Calculated properties

ZrTi2N3 (space group P-3m1); PET-OMat-S (machine-learned potential); volume per atom 10.5 Å3/atom
2H-SnS2 (space group P-3m1), -0.5% biaxial strain in the (0001) plane; PBE+D3; volume per atom 23.2 Å3/atom
AgCu2Al (space group P-3m1); RPBE; volume per atom 15.0 Å3/atom
face-centered cubic Ba; WC; volume per atom 50.1 Å3/atom; vs experiment: Ba (Im-3m): volume 62.50 Å³/atom (5 K, diffraction)
InP, at 1 GPa; PBEsol+SOC; volume per atom 25.0 Å3/atom; vs experiment: InP (F-43m) at ambient pressure: volume 25.41 Å³/atom (diffraction)
zincblende BeS (space group F-43m), at 3 GPa; PBEsol; volume per atom 13.7 Å3/atom
LaCo2B2 (space group I4/mmm), uniaxial strain ε = +2% along [001]; PBEsol; volume per atom 13.0 Å3/atom
MgZn2S3 (space group I-4m2); PBEsol; volume per atom 20.3 Å3/atom
ScAl2N3 (space group P3m1), uniaxial strain ε = +2% along [0001]; MACE-MPA-0 (machine-learned potential); volume per atom 12.1 Å3/atom
β-PdCu, under biaxial strain of -1.2% in the (001) plane; PBE; volume per atom 13.7 Å3/atom; vs experiment: unstrained PdCu (Pm-3m): volume 13.34 Å³/atom (diffraction)
BGaAl2N4 (space group I-4); PET-OMat-S (machine-learned potential); volume per atom 9.6 Å3/atom
rhombohedral NaN3, at 9 GPa; PBEsol; volume per atom 11.6 Å3/atom